DFT results

According to r2SCAN, Hg15Cd16OsO16Se16 (#1) has a ρ_calc of 7.88 g cm⁻³, an E_compound − E_competing phases of 164 meV/atom, a cohesion energy of 2.45 eV atom⁻¹ and an electronic density of states at the Fermi level N(E_F) of 0.05 per eV per atom. At the r2SCAN level, Ru5Rh4 (I4/mmm) shows an elongation of the Wulff shape of 1.07, a flatness of the equilibrium crystal habit of 1, a Wulff area fraction of the main facet family of 56 %, a surface energy weighted by Wulff facet area fractions of 2.67 J/m², a formation energy at a particle size of 5 nm of 0.323 eV atom⁻¹ and an equilibrium morphology sphericity of 0.94. According to HSE06, CaLaMgTaO6 (#7) has a calculated band gap of 5.94 eV. According to r2SCAN, the (10-17) surface of Nd2Ga2Te (R-3m) has a work function φ of 3.33 eV. At the r2SCAN level, a Fe2P2O7(001) slab (#2) shows a surface energy σ of 0.35 J/m². In experiments on Cr2WO6 (P42/mnm), the volume is 10.35 Å³/atom (diffraction). According to r2SCAN, inverse trirutile Cr2WO6 (P42/mnm) has an atomic volume of 10.3 A^3/atom. According to r2SCAN+rVV10, Hg4BeSe5 (I-4) has an E_form of -0.36 eV atom⁻¹. At the r2SCAN level, the (110) facet of Co3Pb5Ge (cobalt lead germanide) (#12) shows a surface energy σ of 0.69 J/m².